Simulation summary

Y4Li4Se3STe4 (Pm) | DFT-r2SCAN | mean atomic volume 26.4 Å^3/atom
M'-type LuTaO$_{4}$, +2% isotropic strain within the (100) plane | DFT-r2SCAN | mean atomic volume 12.3 Å^3/atom; vs measured: unstrained LuTaO4 (P2/c): volume = 11.92 Å³/atom (diffraction)
La2Pt8NiPd (P-6m2) | DFT-PBEsol | near-Fermi-level density of states (DOS, window half-width ≈ 0.4 eV) 0.734 states/eV per atom
C6H8N2 (P21/c), at 3 GPa | r2SCAN+D3(BJ) (remark: without LO-TO splitting) | ω$_{max}$(Γ) 3172 1/cm